Computed values

When Ga5AlN3P3 (P3m1) is calculated with PBEsol+D3 (remark: doubtful: it includes the strain energy of another functional's geometry), the E_f is -0.31 eV atom⁻¹. We ran PET-MAD-S 1.6 (machine-learned potential) on orthorhombic Zn2Ba3Ge2 (Immm) and found that its lowest optical phonon frequency at Γ (imaginary shown as negative) is 48.40 1/cm. When monoclinic Y6CAs2S3 (C2/m) is calculated with DFT-r2SCAN, the calculated E_gap is 0.00 eV. When monoclinic Si2H2Cl4 (P21/c) (under an applied pressure of 4 GPa) is calculated with DFT (LDA), the volume per atom is 17.0 Å^3/atom. When NiAgRh5 (R3m) is calculated with PET-OMat-S (machine-learned potential), the c44 is 75.03 GPa, the Poisson's ratio (Voigt–Reuss–Hill average) is 0.290, the polycrystalline longitudinal elastic wave velocity vl is 5.380 km/s, the S-wave velocity of the polycrystalline material is 2.925 km/s and the elastic Debye temperature θD is 401.9 K. We ran OFR2 on cubic GaCo3 (Fm-3m) and found that its magnetic moment per atom is 1.05 μB per atom. We ran DFT-r2SCAN on monoclinic OsTeSe (P2/m) and found that its mean distance between the osmium site and the 6 closest atoms is 2.566 Å. When monoclinic cesium hexachlorotantalate(V) (C2/m) is calculated with r2SCAN+rVV10 (remark: doubtful: it includes the strain energy of another functional's geometry), the E_f is -1.85 eV atom⁻¹. Experimentally, CsTaCl6 (phase not stated) has a formation enthalpy of -1410 kJ/mol (single crystal, 298 K). When tetragonal GaNiMn2N (P4/mmm) is calculated with DFT-PBEsol, the lowest optical phonon frequency at Γ (imaginary shown as negative) is 104.2 1/cm. We ran GAM on tetragonal InPd6Cr (P4/mmm) (+0.5% [100] uniaxial strain) and found that its calculated E_gap is 0.00 eV. When trigonal PtSnS4 (P3m1) (-2% isotropic strain within the (0001) plane) is calculated with DFT (LDA), the me* is 0.52 mₑ. When scheelite-type CaMoO4 (I41/a) (-2% biaxial strain in the (001) plane) is calculated with HSE06@PBE, the calculated E_gap is 5.23 eV. When unstrained CaMoO4 (tetragonal scheelite, I41/a) is measured, the band gap is 4.5 eV (single crystal, optical absorption). When ilmenite-type manganese metagermanate (R-3) (-0.5% isotropic strain within the (0001) plane) is calculated with PBEsol+U, the maximum atom-resolved spin moment is 4.607 μ_B. When unstrained MnGeO3 (R-3) is measured, the ordered moment is 4.6 μB (for Mn, 4.2 K, time-of-flight neutron powder diffraction). When hexagonal YTeF (P63/mmc) is calculated with SevenNet-0 (machine-learned potential), the lowest optical phonon frequency at Γ (imaginary shown as negative) is -63.77 1/cm. We ran DFT (LDA) on tetragonal Ni2CoAu5 (I4/mmm) and found that its magnetic moment per atom is 0.32 μB per atom. When Cr5Ru3 (Cmmm) is calculated with DFT-PBEsol, the density ρ is 9.534 g/cm^3, the mean nearest-neighbour distance is 2.463 Å, the unit-cell edge length a is 6.210 Å, the lattice constant b is 7.907 Å, the c is 3.995 Å and the mean distance between the ruthenium site and the 14 closest atoms is 2.690 Å.